First-principles data

ordered Ga0.625Al0.375As [P-4, tetragonal] / HSE06 / computed smallest direct band-gap energy E_g,dir: 1.87 eV
chalcopyrite GaCuSe2 / HSE06 / computed smallest direct band-gap energy E_g,dir: 1.41 eV / computed band gap including spin-orbit coupling: 1.34 eV [experiment: band gap 1.7 eV (chalcopyrite, direct), band gap 1.65 eV (optical absorption)]
ordered Mg0.5Hg0.5SiP2 [I-4, tetragonal] / HSE06 / computed smallest direct band-gap energy E_g,dir: 2.22 eV
SiTeO5 [I-4, tetragonal] / r2SCAN+rVV10 / computed smallest direct band-gap energy E_g,dir: 3.54 eV
La2MgPtSe5 [P21/c] / r2SCAN+rVV10 / computed smallest direct band-gap energy E_g,dir: 1.50 eV
NiCu2F8 [Pbcn, orthorhombic] / r2SCAN+U / computed smallest direct band-gap energy E_g,dir: 0.98 eV
Ag3GaI6 [C2] / HSE06 / computed smallest direct band-gap energy E_g,dir: 2.53 eV
WO7N2 [P1, triclinic] / r2SCAN+rVV10 / computed smallest direct band-gap energy E_g,dir: 1.30 eV
MgScSbO5 [P2/c], no spin / r2SCAN+rVV10 / computed smallest direct band-gap energy E_g,dir: 3.28 eV
Mg2BaO3 [Immm, orthorhombic] / HSE06 / computed smallest direct band-gap energy E_g,dir: 4.93 eV
Zr3BN5 [P-6] / r2SCAN / computed smallest direct band-gap energy E_g,dir: 1.20 eV
BiAgFr2Br6 [Fm-3m, cubic] / HSEsol / computed smallest direct band-gap energy E_g,dir: 3.14 eV / theoretical density: 5.83 g cm⁻³ / energy above the convex hull of competing phases: -7 meV per atom
Ru2NaRb2FrO8 [P-3m1, trigonal] / HSE06 / computed smallest direct band-gap energy E_g,dir: 2.62 eV
BaTe2F10 [C2/c] / HSE06+D3 / computed smallest direct band-gap energy E_g,dir: 6.83 eV / theoretical density: 4.93 g cm⁻³ / energy above the convex hull of competing phases: -30 meV per atom
SrBr2Cl4 [Cmce, orthorhombic] / HSE06 / computed smallest direct band-gap energy E_g,dir: 2.81 eV / computed band gap including spin-orbit coupling: 2.64 eV
CsKAuBi [Ama2] / HSE06 / computed smallest direct band-gap energy E_g,dir: 1.55 eV / computed band gap including spin-orbit coupling: 1.28 eV